DFT results

| Crystal | Space group | System | Functional | Remark | Result | measured |
|---|---|---|---|---|---|---|
| Ge2Si3C3Sn2 | R3m | - | PET-OMat-S (machine-learned potential) | without LO-TO splitting | top optical phonon 774 cm⁻¹ | - |
| Ruddlesden-Popper Sr2TiO4 | I4/mmm | +2% uniaxial strain along [100], other dimensions held | PET-OMat-S (machine-learned potential) | - | energy relative to the unstrained cell 3.764 meV/atom; uniaxial stress, positive in tension 4.199 GPa | - |
| Cd2SeTe | R3m | on the lattice of Hg2SeTe | DFT (LDA) | - | shear modulus (Hill average) 15.66 GPa; Young's modulus (Hill average) 42.18 GPa; elastic constant C11 70.76 GPa; elastic constant C12 35.14 GPa; elastic constant C13 31.16 GPa; elastic constant C33 75.82 GPa | - |
| Mg2 O3 Zn1 | P-3m1 | - | DFT (PBEsol) | - | lattice constant a 2.997 Å; lattice constant c 7.308 Å; density 4.733 g/cm³; mean distance to the nearest neighbour 2.106 Å | - |
| VTa2C3 | P-3m1 | on the lattice of HfTa2C3 | revPBE | - | density of states within about 0.4 eV of the Fermi level 0.467 states/eV per atom | - |
| Cd1 O1 | Fm-3m | - | DFT (PBEsol) | - | density 8.179 g/cm³; mean distance to the nearest neighbour 2.354 Å; lattice constant a 4.707 Å; mean distance from the Cd site to its 6 nearest neighbours 2.354 Å | density 8.15 g/cm³ (rock-salt), a = 4.695 Å (298 K) |
| Na6 Sn2 Zn1 | C2/m | -2.4% biaxial strain in the (010) plane | DFT (LDA) | - | density of states within about 0.2 eV of the Fermi level 0.087 states/eV per atom; energy relative to the unstrained cell 4.460 meV/atom; mean in-plane stress, positive in tension -1.270 GPa | - |
| Ge1 Sc2 Te4 | - | 2D form, +2.4% uniaxial strain along a shortest lattice vector | hybrid DFT (HSE06) | - | ionization potential 5.6 eV | - |
| smithsonite (ZnCO3) | R-3c | +0.8% biaxial strain in the (0001) plane | DFT (PBEsol) | - | mean electron mass 0.66 electron masses | - |
| N3 Ta2 V1 | P-6 | -1.5% biaxial strain in the (0001) plane | DFT (LDA) | - | lattice constant a 4.981 Å; lattice constant c 2.821 Å; density 12.46 g/cm³; mean distance to the nearest neighbour 2.021 Å; shortest distance from V to its first shell of neighbours 2.045 Å; longest distance from V to its first shell of neighbours 2.045 Å | - |
| Al2 Co1 Pt1 | P4/mmm | at 6 GPa | PET-OMat-S (machine-learned potential) | - | volume 13 Å³ per atom | - |
| Ge1 O3 Sr1 | R32 | - | MACE-MPA-0 (machine-learned potential) | - | volume 13 Å³ per atom | Ge1 O3 Sr1 (C2/c): volume 15.91 Å³/atom (293 K, diffraction) |
| Al1 As1 Ga1 Sb1 | R3m | - | DFT (PBE) | doubtful: the gap is so narrow that the bands may be inverted | hole mass (harmonic mean over directions) 0.072 m_e | - |
| ordered AlAs0.25P0.75 | P-43m | +1.5% biaxial strain in the (111) plane, other dimensions held | GFN1-xTB (tight binding) | - | lowest optical phonon at the zone centre (negative if imaginary) 101.9 cm⁻¹ | - |
| Fe | I4/mmm | - | DFT (PBE) | - | density of states within about 0.4 eV of the Fermi level 1.291 states/eV per atom; largest spin moment on one atom 1.644 μB | Fe (γ (fcc)): ordered moment 0.7 μB (for Fe, precipitates in fcc copper, 1.5-4.6 K, neutron diffraction) |
| Pt1 S1 Te1 | P-6m2 | - | MACE-MPA-0 (machine-learned potential) | doubtful: it includes the strain energy of another functional's geometry | energy of formation 0.1 eV per atom | - |